Computed values

PET-MAD-S 1.6 (machine-learned potential) predicts that InGaAlP$_3$ (Cm) has a bulk elastic modulus of 74 GPa.

MACE-MPA-0 (machine-learned potential) predicts that HfZrVTiO$_8$ (Pm) has a bulk elastic modulus of 88 GPa.

PBE gives KTlTiF$_6$ (P3m1) a bulk elastic modulus of 25 GPa.

LDA gives Li$_2$KAgF$_4$ (I$\bar{4}$) (remark: doubtful: it relaxed to a cell whose proportions differ from the given one's by over 8%) a bulk elastic modulus of 54 GPa.

PET-OMat-S+D3(BJ) (machine-learned potential) predicts that Hf3VO8 (Cm) has a bulk elastic modulus of 158 GPa.

MACE-MPA-0 (machine-learned potential) predicts that Si2COS (Cc) has a bulk elastic modulus of 49 GPa.

MACE-MPA-0 (machine-learned potential) predicts that PtInSn (Pmmn) has a bulk elastic modulus of 84 GPa.

MACE-MPA-0 (machine-learned potential) gives Sc$_4$In$_3$N$_7$ (R$\bar{3}$m) a bulk elastic modulus of 173 GPa.

r2SCAN gives MoWO6 (Amm2) a bulk elastic modulus of 130 GPa.

PET-MAD-S 1.6+D3(BJ) (machine-learned potential) predicts that InGaSe$_2$ (P$\bar{3}$m1) has a bulk elastic modulus of 31 GPa.

PBE predicts that ZnCdHg$_2$S$_3$Se (Pmm2) has a bulk elastic modulus of 52 GPa.

Stillinger-Weber (force field) gives Hg2Zn3S4Se (Imm2) a bulk elastic modulus of 75 GPa.

In the lab, BaS (Fm-3m) shows a bulk modulus of 39.42 GPa (powder). PBEsol+D3 predicts that rock-salt BaS (Fm-3m) has a bulk elastic modulus of 47 GPa.

MACE-MPA-0+D3(BJ) (machine-learned potential) predicts that YGaInN$_3$ (Cm) has a bulk elastic modulus of 126 GPa.

PET-OMat-S (machine-learned potential) gives Li$_8$Na$_4$Hg$_3$Pb (Pm$\bar{3}$m) a bulk elastic modulus of 20 GPa.

r2SCAN gives ScLaBiFeO$_6$ (R3) (remark: not the ground state) a bulk elastic modulus of 125 GPa.

PET-MAD-S 1.6+D3(BJ) (machine-learned potential) predicts that In$_4$AlP$_3$Sb$_2$ (R3m) has a bulk elastic modulus of 58 GPa.

As measured, HgS (cinnabar) has a bulk modulus of 19.4 GPa (isothermal, powder XRD). AM05 gives β-HgS (F$\bar{4}$3m) a bulk elastic modulus of 58 GPa.

PBE predicts that Pb$_4$SeS$_3$ (Pm$\bar{3}$m) has a bulk elastic modulus of 51 GPa.

As measured, PbS (Fm-3m) has a bulk modulus of 58.6 GPa (295 K, Voigt-Reuss-Hill average of measured elastic constants). SevenNet-0 (machine-learned potential) predicts that galena (PbS) has a bulk elastic modulus of 50 GPa.

PBEsol predicts that As$_2$PN$_5$ (Cm) has a bulk elastic modulus of 105 GPa.

SevenNet-0+D3(BJ) (machine-learned potential) gives Ta5NbO15 (P1) a bulk elastic modulus of 124 GPa.

PET-OMat-S (machine-learned potential) predicts that Be6TeSe5 (Cm) has a bulk elastic modulus of 69 GPa.

PET-MAD-S 1.6 (machine-learned potential) predicts that Mg$_3$AlBS$_6$ (Pmn2$_1$) has a bulk elastic modulus of 53 GPa.

PET-OMAD-S (machine-learned potential) gives Cd10SeSTe8 (Pm) a bulk elastic modulus of 42 GPa.

MACE-MPA-0+D3(BJ) (machine-learned potential) predicts that Be3ZnSTe2Se (Cm) has a bulk elastic modulus of 72 GPa.

r2SCAN predicts that SnSiO$_4$ (Pmmm) has a bulk elastic modulus of 247 GPa.

PBE gives In$_2$Al$_2$AsPSb$_2$ (Pm) a bulk elastic modulus of 50 GPa.

SevenNet-l3i5 (machine-learned potential) gives ScInAl$_2$Zn$_2$O$_8$ (Pm) a bulk elastic modulus of 166 GPa.

SevenNet-0 (machine-learned potential) predicts that Ni5Pd3Ag2Cu2In4 (Cm) has a bulk elastic modulus of 123 GPa.

PBEsol gives L12 Ni3Pt (Pm-3m) a bulk elastic modulus of 238 GPa.

EAM (force field) predicts that Co$_3$Pt$_3$Ni$_2$ (R3m) has a bulk elastic modulus of 196 GPa.